Calculated properties

trigonal tellurium (-1.2% axial strain in the [1-100] direction) was studied in MACE-MPA-0+D3(BJ) (machine-learned potential) (remark: doubtful: it relaxed to a cell whose proportions differ from the given one's by over 8%), where its atomic volume equals 31 Å^3/atom. As measured, unstrained Te (P3121) has a volume of 33.99 Å³/atom (diffraction).
stannite copper manganese tin sulfide (-0.75% isotropic strain within the (001) plane) was studied in PBEsol, where its atomic volume equals 19 Å^3/atom.
ordered AlAs0.75Sb0.25 [No. 160] was studied in GW (G₀W₀@PBE), where its calculated E_gap equals 1.4 eV.
Within r2SCAN, In6AlPAs6 [Cm] is found to have a shortest bond length from As to its first coordination sphere of 2.466 Å and a first-shell As bond distance (max.) of 2.651 Å.
Pd2LiAg3H4 [No. 38] was studied in PET-OMat-S (machine-learned potential), where its atomic volume equals 11 Å^3/atom.
Ba2OI2 [Ibam] was studied in vdW-DF-cx, where its atomic volume equals 35 Å^3/atom.
CrF2 (chromium(II) fluoride) [No. 14] (-1.2% isotropic strain within the (100) plane) was studied in r2SCAN0, where its magnetic moment per atom equals 1.3 μB per atom.
Within SevenNet-l3i5+D3(BJ) (machine-learned potential), InGaS3 [R3c] (+3% biaxial strain in the (0001) plane, other dimensions held) (remark: without LO-TO splitting) is found to have a highest-frequency Γ mode without LO–TO splitting of 323 cm⁻¹.
ordered Sn0.5Si0.5C [No. 160] was studied in LAK, where its directional harmonic mean hole mass ⟨1/mh*⟩⁻¹ equals 0.409 m0.
Within PBE+U, YFe3Ga4O12 [No. 5] is found to have an atomic volume of 13 Å^3/atom.
Within PET-OMat-S (machine-learned potential), ordered Ga0.25Sc0.75N [No. 215] is found to have an atomic volume of 14 Å^3/atom.
ordered Hf0.25Ti0.75O2 [No. 10] (-1.5% isotropic strain within the (001) plane) was studied in LAK, where its calculated E_gap equals 2.6 eV.